First-principles data

compound  space group  system  lab value  functional  remark  result
cubic perovskite cesium magnesium fluoride  -  -  -  r2SCAN+rVV10  -  density ρ 4.90 g/cm³; energy above the convex hull of competing phases 36 meV atom⁻¹; cohesive energy (E_coh) 4.57 eV/atom
vanadium aluminum boride (V2AlB2)  Cmmm, No. 65  spin-restricted  -  DFT-r2SCAN  -  shear elastic modulus 129 GPa; Young's modulus of elasticity 319 GPa
Cr5 Cs12 F7 O16  R3, No. 146  -  -  r2SCAN+U  -  formation enthalpy -2.35 eV/atom
cerium rhenium iron boride (CeReFeB6)  Imm2, No. 44  -  -  DFT-r2SCAN  -  calculated electronic band gap 0.00 eV
KAlSi2S6  P1  -  -  DFT-r2SCAN  -  average volume per atom 23.2 Å^3/atom
sodium mercury fluoride (NaHg4F5)  I4/mmm, No. 139  -  -  G0W0 with spin-orbit coupling  -  calculated electronic band gap 1.79 eV
Nb2V2O7F5  P1  -  -  PBE+U  the magnetic order is undecided  largest site-resolved magnetic moment 0.70 μ_B; saturation magnetisation μ_0M_s 0.05 T; magnetic energy difference ΔE = E_other − EFM (lowest-energy other order) 0.0 meV per magnetic atom
GdNi  Cmcm  -  formation enthalpy = -60.6 kJ/mol (powder, direct synthesis calorimetry)  DFT-PBE  -  formation enthalpy -0.41 eV/atom
chromium vanadium nitride (CrVN2)  P63/mmc, No. 194  -  -  DFT-r2SCAN  -  largest site-resolved magnetic moment 2.10 μ_B; magnetic energy difference ΔE = E_other − EFM (lowest-energy other order) -415.4 meV per magnetic atom
CoAlSi  P4/nmm  -  -  DFT-r2SCAN  -  magnetization M 0.00 Bohr magnetons per atom
F2 Mn3 O2  I41md, No. 109  -  -  r2SCAN+U  -  density ρ 4.24 g/cm³; energy above the convex hull of competing phases 57 meV atom⁻¹
HfGeO4 (hafnium germanate)  Cmcm, No. 63  -  -  DFT-PBE  -  formation enthalpy -2.43 eV/atom
double perovskite Cs2KBiF6  -  -  volume = 21.83 Å³/atom (diffraction)  DFT-r2SCAN  -  average volume per atom 22.1 Å^3/atom
Co3 La2 O2 Se4  P-4m2, No. 115  double counting: following, kelvin: 600  -  PBEsol+DMFT at 600 K  -  magnetic-ion contribution to the states at the poorer edge of the DMFT gap (0 if there is no gap or a wide band sets it) 52 %
copper vanadium fluoride (CuVF6)  P-1, No. 2  -  -  r2SCAN+U  -  average volume per atom 12.1 Å^3/atom
MgTe (magnesium telluride)  P42/mnm, No. 136  -  MgTe (P63mc): volume = 33.00 Å³/atom (diffraction)  HSEsol  -  average volume per atom 34.5 Å^3/atom
barium hafnium oxide (Ba3Hf2O7)  I4/mmm, No. 139  -  -  the Bethe-Salpeter equation (on r2SCAN's bands)  -  BSE binding energy of the lowest singlet exciton 0.431 eV; exciton singlet–triplet splitting 4.4 meV
Cs2ThO3 (cesium thorate)  Cmc21, No. 36  -  Cs2ThO3 (cubic): density = 6.349 g/cm³ (theoretical (X-ray) density)  r2SCAN+rVV10  -  density ρ 6.15 g/cm³; energy above the convex hull of competing phases 70 meV atom⁻¹; cohesive energy (E_coh) 5.44 eV/atom
magnesium iron germanide (MgFeGe)  Pnma, No. 62  -  -  DFT-PBE  -  density ρ 5.40 g/cm³; energy above the convex hull of competing phases 62 meV atom⁻¹; cohesive energy (E_coh) 3.51 eV/atom; DOS at the Fermi level 0.74 per eV per atom
thallium manganese aluminum oxide (TlMn3AlO8)  Cm, No. 8  -  -  r2SCAN+rVV10  -  average volume per atom 10.4 Å^3/atom
lithium bismuth selenide (LiBiSe2)  I41/amd, No. 141  -  -  DFT-HSE06  -  calculated Eg^dir 1.03 eV
Au1 K2 P1 Se4  P21/m, No. 11  -  -  r2SCAN+rVV10  -  average volume per atom 28.5 Å^3/atom
B1 Cs2 In1 Se6  P1, No. 1  -  -  r2SCAN+rVV10  -  magnetization M 0.00 Bohr magnetons per atom
chalcopyrite BeSiAs2  I-42d  -  -  DFT-HSE06  -  formation enthalpy -0.29 eV/atom
ThNI (thorium nitride iodide)  P4/nmm, No. 129  -  -  r2SCAN+rVV10  -  layer exfoliation energy 17.2 meV Å⁻²
Cu2O2(SO4)  C2/c  -  -  DFT-r2SCAN  -  formation enthalpy -0.76 eV/atom
LiTi3As2Te2  R-3m  -  -  r2SCAN+rVV10  -  magnetization M 0.00 Bohr magnetons per atom
praseodymium cobalt aluminum oxide (Pr2CoAlO6)  R-3, No. 148  -  -  DFT-r2SCAN  -  formation enthalpy -3.03 eV/atom
C2 N2 Ni1 Sr1  I41/amd, No. 141  -  -  DFT-r2SCAN  -  magnetization M 0.00 Bohr magnetons per atom
intermetallic Ti3In  Pm-3n, No. 223  -  -  DFT-r2SCAN  -  largest site-resolved magnetic moment 0.63 μ_B; saturation magnetisation μ_0M_s 0.00 T; unsigned degree of spin polarisation at EF 0.0 %; magnetic energy difference ΔE = E_other − EFM (lowest-energy other order) -4 meV per magnetic atom
Be1 C1 N2  R-3c, No. 167  -  -  DFT-r2SCAN  -  density ρ 2.07 g/cm³; energy above the convex hull of competing phases 167 meV atom⁻¹; cohesive energy (E_coh) 5.68 eV/atom
Cs4 Mo1 O6  C2, No. 5  -  -  DFT-r2SCAN  -  average volume per atom 25.6 Å^3/atom